Computed values

In the lab, TaN (P6/mmm) shows a volume of 11.28 Å³/atom (diffraction). We ran PBE on delta-TaN and found that its volume per atom is 10.8 Å^3/atom.
When YGaAl<sub>4</sub>N<sub>6</sub> (Cm) is calculated with PBE, the volume per atom is 11.9 Å^3/atom.
When GaIn<sub>3</sub>N<sub>4</sub> (Pm) (+2% biaxial strain parallel to (001)) is calculated with PET-MAD-S 1.6 (machine-learned potential), the volume per atom is 14.8 Å^3/atom.
In the lab, CuInO2 (R-3m) shows a volume of 13.60 Å³/atom (diffraction). When CuInO<sub>2</sub> (R3m) is calculated with SevenNet-l3i5 (machine-learned potential), the volume per atom is 14.3 Å^3/atom.